Computed values

AlInSc2N4 [R3m, rhombohedral], under biaxial strain of +0.75% in the (0001) plane | r2SCAN | volume 11.1 Å³/atom
ordered Si0.5Ge0.5 [P-4m2, tetragonal] | PET-OMAD-S (machine-learned potential) | volume 21.2 Å³/atom
Mn2MgNAs [Cmcm, orthorhombic] | r2SCAN (remark: doubtful: a missing or small moment may come from starting with too little spin, or none) | volume 12.1 Å³/atom
Pt3Mo [Pmmm, orthorhombic] | r2SCAN | volume 15.2 Å³/atom
In4NP2As [Amm2, orthorhombic] | r2SCAN | volume 23.6 Å³/atom
CoCr2 [Fd-3m, cubic], under biaxial strain of -0.5% in the (111) plane | PET-MAD-S 1.6 (machine-learned potential) | volume 11.1 Å³/atom
LaAuZn2Sn [I4mm] | PBEsol | volume 21.5 Å³/atom
Sn2Ca [Fd-3m, cubic] | PET-MAD-S 1.6 (machine-learned potential) | volume 28.7 Å³/atom
NiPt7 [Fm-3m, cubic], under biaxial strain of -1% in the (001) plane | MACE-MPA-0 (machine-learned potential) | volume 15.1 Å³/atom
ZrTiSb [I4/mmm, tetragonal] | PBEsol | volume 20.3 Å³/atom
Bi4As2Se3 [P-3m1, trigonal] | r²SCAN+D3(BJ) | volume 27.9 Å³/atom
Pt2Ta [Cmcm, orthorhombic], -1.5% [100] uniaxial strain | MACE-MPA-0 (machine-learned potential) | volume 16.2 Å³/atom [experiment: unstrained Pt2Ta (Cmcm): volume = 15.90 Å³/atom (diffraction)]
ZrMoHfCN2 [Cmcm, orthorhombic] | MACE-MPA-0 (machine-learned potential) | volume 11.6 Å³/atom
4H-SiC [P63mc], +3% biaxial strain in the (10-10) plane | GFN1-xTB (tight binding) | volume 11.8 Å³/atom [experiment: unstrained SiC (R3m): volume = 10.36 Å³/atom (diffraction)]
Ca4TeSIBr [P2/m] | HSE06 | volume 29.2 Å³/atom
CrB-type YGe [Cmcm] | MS-B86bl | volume 22.7 Å³/atom
SnMgTe2 [R-3m, rhombohedral], P = 0.5 GPa | LDA | volume 28.1 Å³/atom
Mo6NbTaTi4 [Cm, monoclinic] | PBEsol | volume 15.8 Å³/atom
BeCN2 [I-4m2, tetragonal] | r2SCAN | volume 9.5 Å³/atom
Ga2B2N3Sb [R3m, rhombohedral] | HSEsol | volume 11.4 Å³/atom
CuMoTi2 [Fm-3m, cubic] | r2SCAN | volume 14.9 Å³/atom
BeBaAsH [P3m1, trigonal] | MACE-MPA-0 (machine-learned potential) | volume 18.8 Å³/atom
D1a Ni4W, +2% [100] uniaxial strain | r2SCAN | volume 11.4 Å³/atom [experiment: unstrained Ni4W (I4/m): volume = 11.67 Å³/atom (diffraction)]
W3Ta2C2N3 [P3m1, trigonal] | HSE06 | volume 10.4 Å³/atom